Calculated properties

compound, symmetry, case, measured, theory, remark, V/N [Å³ per atom]
Mg6Zn2N, Fm-3m, -, -, PET-OMat-S (machine-learned potential), -, 17.8
KTl2InF4, Pm, -, -, PET-MAD-S 1.6 (machine-learned potential), -, 20.9
LaThSe₄Cl₄, C2, -, -, rev-vdW-DF2, -, 29.0
Ag₂ZrSeTe₂, Cmc2₁, -, -, PBEsol, -, 24.7
HfIrCu₄, F4̄3m, -, -, SCAN, -, 12.8
TiAl3-type Pd₃In, -, P = 2.5 GPa, -, vdW-DF2, -, 17.8
Hf2TiRh3Ni2B, Amm2, -, -, r2SCAN, -, 13.6
Cu3Ti-type Cu₃Sn, -, -, volume = 14.05 Å³/atom (diffraction), PET-OMAD-S (machine-learned potential), -, 13.8
Cs2MgH4, I4/mmm, -, Cs2MgH4 (Pnma): volume = 23.59 Å³/atom (diffraction), PBEsol+SOC, -, 18.7
NaLi₂AcP₂, P3̄m1, (0001) in-plane biaxial strain of -4.5%, -, r2SCAN+D3(BJ), -, 18.6
Ag₂ZnPbSe₄, I4̄, -, -, GAM, -, 30.2
cesium peroxide (CsO), Cmce, +2.25% [010] uniaxial strain, unstrained CsO (Immm): volume = 26.11 Å³/atom (diffraction), PBEsol, -, 25.4
hexagonal FeGe, P6/mmm, -3% biaxial strain in the (10-10) plane, unstrained FeGe (P213): volume = 12.89 Å³/atom (diffraction), MACE-MPA-0 (machine-learned potential), -, 13.6
zinc-blende SiGe, F-43m, +2.4% biaxial strain in the (111) plane, -, Tersoff (force field), -, 22.1
MoWSe4, P-6m2, -, -, LDA, -, 19.6
GeClBr, C2/m, -, -, vdW-DF2, -, 31.4
Na₂LaO₆I, R3̄, (112̄0) in-plane biaxial strain of +2%, -, PBEsol, -, 14.2
MgLa₂Zn₃Al₄, P4̄m2, -, -, r2SCAN+SOC, -, 20.8
TaNb2P3, Imm2, -, -, PBEsol, -, 15.5
Ba₂CrSbO₆, Fm3̄m, -, -, HSE06, -, 13.0
Na2SrSiO4, I-42m, -, -, HSE06, -, 13.2
HfZrNiGa₃, R3m, -, -, SevenNet-0 (machine-learned potential), -, 16.1
Nb₃Mo₃Al₂C₄, P3m1, -, -, r2SCAN, -, 12.9
Ba₂NbS₂Se₂, I4/mmm, -, -, PET-OMat-S (machine-learned potential), -, 28.0
InAl2P2Sb, Imm2, -, -, PET-OMAD-S (machine-learned potential), -, 24.4
Zn₂SeTe, P4̄m2, +1% [001] uniaxial strain, -, r2SCAN+D3(BJ), -, 25.3
silicon carbide (SiC), I2₁2₁2₁, -, SiC (R3m): volume = 10.36 Å³/atom (diffraction), vdW-DF2, -, 11.7
Sc₃ZnAl₂, P4/mmm, -, -, LDA, -, 17.8
BaCuSi₂, R3̄m, -, -, PET-OMAD-S (machine-learned potential), -, 20.8
AgCr₄NiS₈, F4̄3m, -, -, PBEsol, doubtful, 16.5
Fr₄ZnP₂, R3̄m, -, -, r2SCAN, -, 45.4
LaAuS₂, P2₁/m, +3.6% [100] uniaxial strain, -, PBEsol, -, 30.8